La5Al4Br4 (I4/mcm): theory against experiment

### Volume
| source | value | notes |
|---|---|---|
| r2SCAN+rVV10 | 26.57 Å³/atom | calculated |
| measured | 26.61 Å³/atom | diffraction |